[r2SCAN] BaP4O11 [P2_1/c, No. 14]: calculated bandgap = 6.05 eV
[HSE06] C18H20N2O6S2 [C2, No. 5]: calculated bandgap = 4.16 eV
[r2SCAN] In3Au10 [P6_3/m, No. 176]: calculated bandgap = 0.00 eV
[HSE06] ReNaK2Cs2O6 [C2/m, No. 12]: calculated bandgap = 3.44 eV
[r2SCAN] Cr2MnK3S6 [C2/m, No. 12]: calculated bandgap = 0.10 eV
[HSE06] FePtO2 [R-3m]: calculated bandgap = 0.00 eV
[r2SCAN+rVV10] C12H9CdCl2N3 [P-1]: calculated bandgap = 2.79 eV
[HSE06] MoWTe2Se2 [P-6m2, No. 187]: calculated bandgap = 1.06 eV
[HSE06] SnInBr2Cl [Imm2, No. 44]: calculated bandgap = 1.09 eV
[r2SCAN] IrCa2Sr2O6 [C2, No. 5]: calculated bandgap = 0.05 eV
[HSE06] Rb4OSe [Fddd, No. 70]: calculated bandgap = 2.40 eV
[HSE06] LiSn(CO3)(PO4) [P21/m]: calculated bandgap = 5.40 eV
[HSE06] Be2YCsBr8 [R-3, No. 148]: calculated bandgap = 4.41 eV
[HSE06] BeB2C2 [Pmmn, No. 59]: calculated bandgap = 1.10 eV
[HSE06] GaCuSeS [I2_12_12_1, No. 24]: calculated bandgap = 1.74 eV [experimental value: GaCuSeS (I-42d): band gap 2.08 eV (experimental value quoted from Samanta)]
[HSE06] RhLaBa3O6 [R-3c, No. 167]: calculated bandgap = 3.55 eV
[HSE06] RbNTeO3F4 [P-1, No. 2]: calculated bandgap = 5.43 eV
[HSE06] RbLi2B3H12 [P6_222, No. 180]: calculated bandgap = 7.64 eV
[HSE06] BaMg2(PO4)2 [P-3]: calculated bandgap = 6.63 eV
[HSE06] UFe2Rb2S4 [C2/m, No. 12]: calculated bandgap = 0.00 eV
[HSE06] Ba2MoO5 [P1]: calculated bandgap = 3.59 eV
[HSE06] ZrLa2N2S2 [I4/mmm, No. 139]: calculated bandgap = 1.65 eV
[r2SCAN] Rh2La3 [P-3m1, No. 164]: calculated bandgap = 0.00 eV
[HSE06] Cu6Se2S [C2/m, No. 12]: calculated bandgap = 0.48 eV
[r2SCAN] Rh4IrPd [P4/mmm]: calculated bandgap = 0.00 eV
[HSE06] ZrCd2F8 [I-42m, No. 121]: calculated bandgap = 6.86 eV
[HSE06] NpRb2Cl2F4 [C2/m, No. 12]: calculated bandgap = 4.07 eV
[r2SCAN] AuCu [Imma, No. 74]: calculated bandgap = 0.00 eV
[r2SCAN] BaAt2·2H2O [C2/c, No. 15]: calculated bandgap = 3.27 eV
[HSE06] Na3Y2BiSe6 [C2/m]: calculated bandgap = 3.16 eV
[HSE06] BiYTe [I4/mmm, No. 139]: calculated bandgap = 0.00 eV
[r2SCAN] Sc2Ni2Zn [C2/c]: calculated bandgap = 0.00 eV